Formula  Symmetry  Theory  Result  observed
Zr4Nb3N7  C2/m  PET-MAD-S 1.6 (machine-learned potential)  GH 112.7 GPa; VRH Young's modulus 290.4 GPa; Poisson's ratio (Hill) 0.288; longitudinal wave velocity of the polycrystalline aggregate 7.079 km s⁻¹; transverse acoustic velocity vT in polycrystalline form 3.863 km s⁻¹; Debye characteristic temperature from elastic data 565.9 K  -
V3NbC4  Cmmm  PET-OMat-S (machine-learned potential)  GH 187.5 GPa; VRH Young's modulus 456.9 GPa; Poisson's ratio (Hill) 0.219; longitudinal wave velocity of the polycrystalline aggregate 9.082 km s⁻¹; transverse acoustic velocity vT in polycrystalline form 5.449 km s⁻¹; Debye characteristic temperature from elastic data 842.7 K  -
Ni2Pt2GeSi3  Pm  SevenNet-0 (machine-learned potential)  GH 33.94 GPa; VRH Young's modulus 94.80 GPa; Poisson's ratio (Hill) 0.397; longitudinal wave velocity of the polycrystalline aggregate 4.508 km s⁻¹; transverse acoustic velocity vT in polycrystalline form 1.864 km s⁻¹; Debye characteristic temperature from elastic data 259.8 K  -
Ti4Hf4CN7  Amm2  MACE-MPA-0 (machine-learned potential)  GH 150.7 GPa; VRH Young's modulus 379.4 GPa; Poisson's ratio (Hill) 0.259; longitudinal wave velocity of the polycrystalline aggregate 6.898 km s⁻¹; transverse acoustic velocity vT in polycrystalline form 3.932 km s⁻¹; Debye characteristic temperature from elastic data 588.4 K  -
Hf2W3N5  I4/mmm  MACE-MPA-0 (machine-learned potential)  GH 79.45 GPa; VRH Young's modulus 218.8 GPa; elastic stiffness coefficient c11 485.5 GPa; elastic stiffness coefficient c12 321.0 GPa; elastic stiffness coefficient c13 178.9 GPa; elastic stiffness coefficient c33 401.6 GPa  -
Sr2Ca2As2O  Imm2  SevenNet-0 (machine-learned potential)  GH 19.06 GPa; VRH Young's modulus 49.74 GPa  -
Nb  Im-3m  CHGNet 0.3.0 (machine-learned potential)  GH 9.61 GPa; VRH Young's modulus 28.15 GPa; elastic stiffness coefficient c11 163.5 GPa; elastic stiffness coefficient c12 116.0 GPa; elastic stiffness coefficient c44 4.70 GPa; Poisson's ratio (Hill) 0.464  shear modulus 37.5 GPa (bcc, polycrystal, 298 K, commercial purity), Young's modulus 105 GPa (bcc, 298 K), C11 246 GPa (single crystal, 300 K), C12 134 GPa, C44 29 GPa (bcc), Poisson's ratio 0.397 (293 K, isotropic aggregate)
PdTe2  Pa-3  rVV10  GH 22.49 GPa; VRH Young's modulus 60.97 GPa; elastic stiffness coefficient c11 100.7 GPa; elastic stiffness coefficient c12 55.33 GPa; elastic stiffness coefficient c44 22.36 GPa; Poisson's ratio (Hill) 0.356  -
zinc-blende InP  -  DFT (PBE)  GH 30.95 GPa; VRH Young's modulus 79.08 GPa; elastic stiffness coefficient c11 86.31 GPa; elastic stiffness coefficient c12 45.65 GPa; elastic stiffness coefficient c44 41.03 GPa  shear modulus 33 GPa, Young's modulus 89 GPa, C11 101 GPa, C12 57.6 GPa (single crystal, 298 K), C44 46 GPa (single crystal, 298 K)
AgScF4  R-3m  SevenNet-0 (machine-learned potential)  GH 13.01 GPa; VRH Young's modulus 36.86 GPa; elastic stiffness coefficient c11 100.9 GPa; elastic stiffness coefficient c12 81.28 GPa; elastic stiffness coefficient c13 52.35 GPa; elastic stiffness coefficient c33 95.04 GPa  -
In2AlAs3  P3m1  revPBE+D3(BJ)  GH 29.88 GPa; VRH Young's modulus 77.32 GPa; elastic stiffness coefficient c11 108.2 GPa; elastic stiffness coefficient c12 41.98 GPa; elastic stiffness coefficient c13 35.73 GPa  -
ThBiTe  P4/nmm  PET-OMat-S (machine-learned potential)  GH 27.44 GPa; VRH Young's modulus 72.20 GPa; elastic stiffness coefficient c11 95.99 GPa; elastic stiffness coefficient c12 68.24 GPa; elastic stiffness coefficient c13 36.69 GPa; elastic stiffness coefficient c33 113.9 GPa  -
Zr2Ta3N5  I4/mmm  PET-OMat-S (machine-learned potential)  GH 79.12 GPa; VRH Young's modulus 216.2 GPa; elastic stiffness coefficient c11 386.6 GPa; elastic stiffness coefficient c12 292.7 GPa; elastic stiffness coefficient c13 158.9 GPa; elastic stiffness coefficient c33 438.5 GPa  -
Cs2CuSbBr6  P4/mmm  PET-OMAD-S (machine-learned potential)  GH 11.68 GPa; VRH Young's modulus 30.56 GPa; elastic stiffness coefficient c11 50.77 GPa; elastic stiffness coefficient c12 14.04 GPa; elastic stiffness coefficient c13 17.12 GPa; elastic stiffness coefficient c33 41.20 GPa  -
Ta2VC3  P-6  PET-OMat-S (machine-learned potential)  GH 89.02 GPa; VRH Young's modulus 238.4 GPa; elastic stiffness coefficient c11 317.9 GPa; elastic stiffness coefficient c12 223.2 GPa; elastic stiffness coefficient c13 151.2 GPa; elastic stiffness coefficient c33 563.7 GPa  -
ScAl3O6  Pm  MACE-MPA-0 (machine-learned potential)  GH 39.67 GPa; VRH Young's modulus 108.7 GPa; Poisson's ratio (Hill) 0.370; longitudinal wave velocity of the polycrystalline aggregate 7.476 km s⁻¹; transverse acoustic velocity vT in polycrystalline form 3.398 km s⁻¹; Debye characteristic temperature from elastic data 517.2 K  -